DFT results

formula & symmetry & case & theory & remark & result & experiment \\
\hline
HfP$_{2}$S$_{6}$ & No. 43 & - & DFT-PBEsol & - & cell volume per atom 27.2 Å³/atom & - \\
BAlN$_{2}$ & No. 187 & - & DFT-PBE & doubtful & hole effective mass m$_{h}$* harmonically averaged over directions 1.238 mₑ & - \\
Hg$_{7}$S$_{4}$Se$_{3}$ & No. 160 & - & Stillinger-Weber (force field) & - & cell volume per atom 26.4 Å³/atom & - \\
Heusler TiCo2Mn & Fm-3m & - & DFT-PBEsol & - & cell volume per atom 12.0 Å³/atom & - \\
TaTi$_{2}$VSi$_{4}$ & No. 25 & at 4 GPa & DFT-PBEsol & - & maximum distance from Si to its first-shell neighbors 2.868 angstrom; ΔV/V -2.443 % & - \\
TiFeCoCu & No. 99 & - & DFT-PBE & - & net magnetic moment μ 0.68 μ_B/atom & - \\
tausonite (SrTiO$_{3}$) & - & at 6 GPa & PBEsol0 & - & computed E$_{g}$ (direct) 4.365 eV & SrTiO3 (Pm-3m) at ambient pressure: smallest direct gap 3.74 eV (photoelectrolysis quantum efficiency) \\
Sr6Co2Rh3O15 & R32 & - & PBE+U & - & unit-cell parameter a 9.657 angstrom; unit cell dimension c 13.06 angstrom & - \\
Rb$_{2}$PbSnIBr$_{5}$ & No. 47 & - & MACE-MPA-0 (machine-learned potential) & - & cell volume per atom 43.5 Å³/atom & - \\
NiCl$_{2}$ & - & two-dimensional (2D) nanosheet & DFT-PBE & - & maximum local spin moment 1.480 μ_B & - \\
ordered Sn$_{0.5}$Si$_{0.5}$O$_{2}$ & No. 216 & - & GW (G₀W₀@LDA) & - & computed E$_{gap}$ 6.14 eV & - \\
zinc-blende CdTe & - & +3.6% uniaxial strain along [001], other dimensions held & PET-OMat-S+D3(BJ) (machine-learned potential) & without LO-TO splitting & maximum zone-center phonon frequency (no LO-TO splitting) 134 cm^-1 & unstrained CdTe (F-43m): highest zone-centre phonon 141 cm⁻¹ (Raman scattering) \\
IrCo & No. 166 & - & DFT-PBEsol & - & unit-cell parameter a 2.635 angstrom; unit cell dimension c 12.42 angstrom; volumetric mass density 16.76 g/cc; average nearest-neighbour interatomic distance 2.568 angstrom; shortest Co–neighbor distance in the first coordination shell 2.568 angstrom; maximum distance from Co to its first-shell neighbors 2.635 angstrom & - \\
anti-K2NiF4-type Ba$_{4}$Sb$_{2}$O & - & - & DFT (LDA) & - & cell volume per atom 34.0 Å³/atom & volume 33.55 Å³/atom (diffraction) \\
cubic BaTiO3 & Pm-3m & +1% uniaxial strain along [110], other dimensions held & DFT-r2SCAN & - & softest optical mode frequency at q = 0 (negative if unstable) -250.7 cm^-1; mean high-frequency relative permittivity 6.060; orientationally averaged refractive index in the long-wavelength limit 2.462 & unstrained BaTiO3 (P4mm): electronic permittivity 5.76 (approximate, square of visible refractive index 2.4); unstrained BaTiO3 (cubic perovskite, Pm-3m): refractive index 2.4 (single crystal, paraelectric phase) \\
Ag$_{2}$CrO$_{4}$ & No. 63 & on the lattice of Na2CrO4 & DFT-PBEsol & - & average nearest-neighbour interatomic distance 1.843 angstrom; average first-shell bond length around the Ag site 2.408 angstrom & - \\